DFT results

r²SCAN+rVV10 run on YPtBr (No. 129) finished: volume = 23.3 Å³ per atom
r²SCAN run on sodium scandium tetrafluoride (NaScF₄) (No. 143) finished: volume = 10.5 Å³ per atom [measured: NaScF4 (P31): volume = 12.50 Å³/atom (293 K, diffraction)]
PBE run on Zr₂Fe₃Pt (No. 166) finished: volume = 15.2 Å³ per atom
r²SCAN+rVV10 run on TlSBr₇ (No. 160) finished: volume = 49.6 Å³ per atom